First-principles data

| Compound | Space group | Case | Method | Average volume per atom [Å³/atom] | experimental value |
|---|---|---|---|---|---|
| PdCoO₂ delafossite | - | - | LAK | 10.9 | - |
| PbCdTe₂ | P6̄m2 | at 4.5 GPa | rev-vdW-DF2 | 33.3 | - |
| double perovskite Ba₂CaMoO₆ | - | at 3 GPa | PBEsol | 14.1 | Ba2CaMoO6 (Fm-3m) at ambient pressure: volume 14.71 Å³/atom (diffraction) |
| SiGe | C2/c | at 0.5 GPa | Tersoff (force field) | 21.2 | - |
| Ag₂BeSiO₄ | Pc | - | PBEsol | 11.1 | - |
| K₂Se₃ | Cmc2₁ | -3% equibiaxial strain in (010) | LDA | 26.5 | unstrained K2Se3 (Cmc21): volume 30.89 Å³/atom (diffraction) |
| ordered GaSb₀.₂₅As₀.₇₅ | P3m1 | - | PET-OMat-S (machine-learned potential) | 25.4 | - |
| SrMnSi₂ | I4/mmm | at 2 GPa | PBE | 20.6 | - |
| MnCuTi₂O₆ | R3 | - | PBEsol | 10.1 | - |
| Al₂Ti | Fm3̄m | - | PBE | 20.0 | Al2Ti (Cmmm): volume 16.09 Å³/atom (diffraction) |
| Mg2CdZn3O6 | Cm | +1% biaxial strain in the (001) plane | MACE-MPA-0 (machine-learned potential) | 13.1 | - |
| hcp Cu | P6₃/mmc | +2.4% equibiaxial strain in (112̄0) | GFN1-xTB (tight binding) | 14.3 | unstrained Cu (Fm-3m): volume 11.81 Å³/atom (diffraction) |
| Sn2SiC | R3m | at 4 GPa | r²SCAN+rVV10 | 18.9 | - |
| Pb₄SnS₂Te₃ | C2/m | +1% equibiaxial strain in (001) | LDA | 29.8 | - |
| Sc₃Si₆N₁₁ | P4bm | - | PET-OMAD-S (machine-learned potential) | 11.3 | - |
| NiSb₃ | Im3̄ | -1.5% equibiaxial strain in (110) | MACE-MPA-0 (machine-learned potential) | 24.3 | - |